lead hafnium oxide (PbHfO$_{3}$) (P6$_{3}$/mmc, no. 194)
functional: mBJ
computed E$_{gap}$: 4.13 eV
experiment: PbHfO3 (perovskite, Pbam): band gap = 3.4 eV (optical measurement)

diyttrium trisulfide (Y$_{2}$S$_{3}$) (Fddd, no. 70), on the lattice of Sc2S3
functional: PBEsol
lowest photon energy hν with α ≥ 10 μm⁻¹: 1.731 eV
optical reflectivity at a wavelength of 589 nm: 32.15 %
n(589 nm): 3.361
extinction coefficient at 589 nm: 0.893
n(193 nm): 2.499
extinction coefficient at 193 nm: 1.439
experiment: unstrained Y2S3 (P21/m): refractive index = 2.61 (at 589 nm, only one index listed)

CrSeS (P3m1, no. 156)
functional: r2SCAN+rVV10
single-crystal elastic constant C12: 38.10 GPa
single-crystal elastic constant C13: 30.23 GPa
single-crystal elastic constant C33: 47.36 GPa
single-crystal elastic constant C44: 16.55 GPa
largest local magnetic moment (spin contribution): 2.761 Bohr magnetons
Hill-averaged Poisson ratio: 0.284

Cd$_{4}$Sb$_{2}$S (I4/mmm, no. 139)
functional: PBEsol
density of states within about 0.2 eV of the Fermi energy: 0.400 states/eV per atom

Ti$_{4}$PtNiAl$_{6}$ (Imm2, no. 44), -0.5% biaxial strain in the (001) plane
functional: r2SCAN+rVV10
density of states within about 0.4 eV of the Fermi energy: 0.649 states/eV per atom
E(ε) − E(0): 0.565 meV/atom
avg. in-plane stress (+ = tension): -1.263 GPa

FeNi$_{2}$Ge (Fm$\bar{3}$m, no. 225)
functional: PBEsol
ΔE$_{f}$: -0.16 eV/atom
experiment: FeNi2Ge (alloy, Pm-3m): formation enthalpy = -103.2 kJ/mol (high-temperature direct reaction calorimetry)

K2Ag (P6/mmm)
functional: r²SCAN
density of states within about 0.2 eV of the Fermi energy: 0.387 states/eV per atom
mean Fermi velocity ⟨v$_{F}$⟩: 6.756 10⁵ m/s

CsNa$_{2}$PO$_{4}$ (I$\bar{4}$2m, no. 121), on the lattice of CsNa2VO4
functional: PBEsol
K$_{0}$: 35 GPa